CrC (P-6m2, no. 187), cell parameters taken from WC by MACE-MPA-0 (machine-learned potential) -> bulk modulus 108 GPa
TiSiO4 (C2, no. 5), (010) in-plane biaxial strain of -1% by PBEsol -> volume 14.6 Å³/atom
L1₂-ordered Pt3Ag, +1.5% equibiaxial strain in (110), other strain components zero by LDA -> density of states within about 0.2 eV of the Fermi level 0.896 states/eV per atom, energy relative to the unstrained cell 11.45 meV/atom, mean in-plane stress, positive in tension 7.949 GPa
ordered Mg0.25Zn0.75O (Pmm2, no. 25) by SCAN -> calculated band gap 1.65 eV; vs experimental value: Mg0.25Zn0.75O (alloy, wurtzite, P63mc): band gap = 3.8 eV (film, 300 K, optical absorption)
Mo3ReS5Se3 (P3m1, no. 156), +1.6% equibiaxial strain in (0001), other strain components zero by PBE (remark: doubtful) -> density of states within about 0.4 eV of the Fermi level 0.240 states/eV per atom, spin polarisation near the Fermi level 16.13 %
KMg2Ga (F-43m, no. 216) by PBEsol -> density of states within about 0.2 eV of the Fermi level 0.557 states/eV per atom, mean Fermi velocity 6.024 10⁵ m/s, shear modulus (Hill average) 8.18 GPa, Young's modulus (Hill average) 22.05 GPa, elastic constant C11 31.71 GPa, elastic constant C12 20.39 GPa
NbWS2Se2, sheet by PBE -> density of states within about 0.2 eV of the Fermi level 0.418 states/eV per atom
Pb2ZrRuO6 (P4/mmm, no. 123) by AM05 (remark: doubtful) -> largest spin moment on one atom 0.561 μB